Simulation summary

AlCu$_2$InO$_4$ in P$\bar{3}$m1, (0001) in-plane biaxial strain of -2.4% / HSE06 / theoretical band gap: 2.09 eV
FeCoMnNi in Pmmm, fixed FeCoPtNi cell / PBEsol (remark: doubtful) / spin polarisation in the vicinity of the Fermi level: -19.70 % / largest atomic spin magnetic moment: 2.899 μ_B
TaRu$_2$Co in P4/mmm / PBEsol / (ρλ)_avg over directions: 5.747 10⁻¹⁶ Ω m² / ab-plane ρ × λ: 5.650 10⁻¹⁶ Ω m² / bulk resistivity × MFP, c direction: 5.952 10⁻¹⁶ Ω m² / Poisson's ratio (Voigt–Reuss–Hill average): 0.297 / polycrystalline longitudinal elastic wave velocity v$_l$: 5.920 km/s / transverse wave speed c$_T$ in a polycrystalline solid: 3.182 km/s
HfO2 in P42/nmc, -1.6% uniaxial strain along [100] / B3LYP / theoretical band gap: 6.60 eV; vs experiment: unstrained HfO2 (monoclinic, P21/c): band gap = 5.7 eV
ordered Sn$_{0.5}$Ge$_{0.5}$Se, atomically thin sheet, +1% in-plane biaxial strain / PET-OMAD-S (machine-learned potential) / min. optical phonon freq. at Γ (imag. as negative): 59.50 1/cm
Ni$_{12}$Sn$_3$Sb in Pmm2 / MACE-MPA-0 (machine-learned potential) (remark: without LO-TO splitting) / ω$_{max}$(Γ): 231 1/cm
B1 VC / PBEsol / volume: 8.7 Å^3/atom; vs experiment: volume = 9.14 Å³/atom (diffraction)
Ba$_2$V$_2$AgO$_6$ in I4/mmm / PBE+U / volume: 16.6 Å^3/atom
In$_2$Al$_3$P$_2$As$_3$ in R3m / SCAN / theoretical smallest valence-to-conduction band gap at the same k-point: 1.337 eV
TiMoN2 in P-3m1, at 15 GPa / PBEsol / lattice parameter along the a axis: 2.789 Å / lattice parameter c: 5.475 Å / mass density: 7.735 g/cm^3 / average nearest-neighbour interatomic distance: 2.099 Å / shortest N–neighbor distance in the first coordination shell: 2.084 Å / maximum distance from N to its first-shell neighbors: 2.144 Å
Co$_2$Ge in Pnma, (010) in-plane biaxial strain of -2% / PBEsol / maximum distance from Co to its first-shell neighbors: 2.742 Å / out-of-plane strain normal to (010): 1.943 %
InGaAsSb in R3m, (10$\bar{1}$0) in-plane biaxial strain of +3% / optB88-vdW / DOS(E$_F$): 0.126 states/eV per atom / energy difference ΔE with respect to the unstrained lattice: 12.86 meV per atom / average in-plane normal stress (+ tensile, − compressive): 2.175 GPa
CaSc$_2$HfO$_6$ in R32 / vdW-DF-cx / effective mass of electrons: 0.54 m_0
MnTe in P6$_3$/mmc, (11$\bar{2}$0) in-plane biaxial strain of +2% / PBEsol / average Fermi velocity: 3.358 10⁵ m/s / largest atomic spin magnetic moment: 3.669 μ_B / energy difference ΔE with respect to the unstrained lattice: 2.992 meV per atom / average in-plane normal stress (+ tensile, − compressive): 1.505 GPa; vs experiment: MnTe (P63/mmc): ordered moment = 4.62 μB (for Mn, at 2 K, by neutron diffraction, on a single crystal)
Ag$_2$PdPbO$_4$ in I$\bar{4}$m2, under 3 GPa pressure / r2SCAN / N(E) within ~0.2 eV of E$_F$: 0.404 states/eV per atom
SrHfO$_3$ in P4/mbm / PBEsol / E$_f$: -3.48 eV atom⁻¹; vs experiment: SrHfO3 (Pnma): formation enthalpy = -426.26 kcal/mol, or -3.6969 eV/atom (298 K)